{"compound": "antimony selenide", "system": "free-standing 2D crystal", "method": "HSE06@PBE", "remark": "doubtful: the step to a band edge, which was taken from another method's bands, may not hold here", "calculated electronic band gap [eV]": 1.22}
{"compound": "Mn2CoNiGe2", "space_group": "P-6m2", "method": "PBE", "calculated electronic band gap [eV]": 0.00}
{"compound": "KSnP", "space_group": "P63mc", "method": "HSE06@PBE", "calculated electronic band gap [eV]": 1.39}
{"compound": "ordered Sn0.5Si0.5C", "space_group": "P-4m2", "system": "+0.8% strain applied along the [100] axis", "method": "HSE06", "calculated electronic band gap [eV]": 1.98}
{"compound": "InGaAl2Se6", "space_group": "Cm", "method": "HSE06@PBE", "calculated electronic band gap [eV]": 2.18}
{"compound": "Zr8C3N5", "space_group": "C2/m", "system": "C2/m order with 54% unlike pairs", "method": "PBEsol", "calculated electronic band gap [eV]": 0.00}
{"compound": "GeBi2Te4", "system": "free-standing 2D crystal", "method": "WC", "calculated electronic band gap [eV]": 0.43}
{"compound": "zinc-blende indium phosphide", "system": "+0.75% strain applied along the [110] axis", "method": "r2SCAN", "calculated electronic band gap [eV]": 0.99, "measured": "unstrained InP (F-43m): band gap = 1.29 eV (298 K)"}
{"compound": "GaInAl2O6", "space_group": "P-3m1", "method": "GW (G0W0 from PBE)", "calculated electronic band gap [eV]": 4.56}
{"compound": "IrInAs", "space_group": "F-43m", "method": "r2SCAN", "calculated electronic band gap [eV]": 0.00}
{"compound": "Ga3Al2As4Sb", "space_group": "R3m", "method": "PBE+D3(BJ)", "calculated electronic band gap [eV]": 0.00}
{"compound": "ordered Zr0.5Ti0.5Te2", "space_group": "P-3m1", "method": "r²SCAN+rVV10", "calculated electronic band gap [eV]": 0.00}
{"compound": "CuCNSe", "space_group": "R3m", "method": "B3LYP", "calculated electronic band gap [eV]": 3.42}
{"compound": "NiCoIrAl3", "space_group": "P4mm", "method": "PBEsol", "calculated electronic band gap [eV]": 0.00}
{"compound": "calcium magnesium silicide", "space_group": "Pnma", "system": "under biaxial strain of -2.25% in the (001) plane", "method": "WC", "calculated electronic band gap [eV]": 0.00, "measured": "unstrained CaMgSi (Pnma): band gap = 0.26 eV (photoemission)"}
{"compound": "ordered PbSe0.5Te0.5", "space_group": "P3m1", "method": "PBE0", "calculated electronic band gap [eV]": 2.16, "measured": "PbSe0.5Te0.5 (alloy, Fm-3m): band gap = 0.3 eV (300 K, optical gap)"}
{"compound": "ordered Ta0.25Nb0.75N", "space_group": "Pmm2", "system": "under 1.5 GPa", "method": "HSE06", "calculated electronic band gap [eV]": 0.94}
{"compound": "Pb3ZrTi2O9", "space_group": "Cmmm", "method": "HSE06", "calculated electronic band gap [eV]": 3.24}
{"compound": "CrNbS4", "space_group": "P-6m2", "system": "+1% biaxial strain in the (0001) plane, other dimensions held", "method": "revTPSS", "remark": "doubtful", "calculated electronic band gap [eV]": 0.00}
{"compound": "ordered Hg0.8Zn0.2S", "space_group": "R3m", "system": "(10-10)-plane biaxial strain: -2.4%, cell clamped out of plane", "method": "PBE0+D3(BJ)-ATM", "calculated electronic band gap [eV]": 1.33}
{"compound": "ordered SnS1.25Se0.75", "space_group": "P3m1", "method": "HSE06", "calculated electronic band gap [eV]": 1.21, "measured": "SnS1.25Se0.75 (alloy, P-3m1): optical gap = 1.71 eV (300 K, piezoreflectance)"}
{"compound": "SnGe3TeSe3", "space_group": "Pm", "system": "under biaxial strain of +2.4% in the (001) plane", "method": "HSE06@PBE", "calculated electronic band gap [eV]": 1.21}
{"compound": "ScSi2TaO8", "space_group": "I-4m2", "method": "HSE06", "calculated electronic band gap [eV]": 5.20}
{"compound": "tetragonal lead titanate", "system": "+0.8% strain applied along the [001] axis", "method": "PBE0", "calculated electronic band gap [eV]": 3.95}
{"compound": "AlGe2TaO6", "space_group": "Fm-3m", "method": "PBE", "calculated electronic band gap [eV]": 2.06}
{"compound": "CuSbH4", "space_group": "Cmmm", "method": "PBE", "calculated electronic band gap [eV]": 0.00}
{"compound": "HfMoSe5", "space_group": "I4mm", "system": "under 3 GPa", "method": "WC", "calculated electronic band gap [eV]": 0.00}
{"compound": "yttrium oxytelluride", "space_group": "I4/mmm", "method": "r2SCAN", "calculated electronic band gap [eV]": 1.43}
{"compound": "Ca2PbTiO6", "space_group": "I4/m", "method": "WC", "calculated electronic band gap [eV]": 1.68}
{"compound": "ScAuSn", "space_group": "F-43m", "system": "same cell size and shape as LuAuSn", "method": "SCAN", "calculated electronic band gap [eV]": 0.33}
{"compound": "germanium dioxide", "space_group": "C2221", "method": "HSE06@PBE", "calculated electronic band gap [eV]": 5.12, "measured": "GeO2 (rutile, P42/mnm): band gap = 4.68 eV (10 K, optical absorption)"}
{"compound": "RuPtNi2Ge4", "space_group": "Pm", "system": "-1.2% biaxial strain in the (001) plane", "method": "PBEsol", "calculated electronic band gap [eV]": 0.00}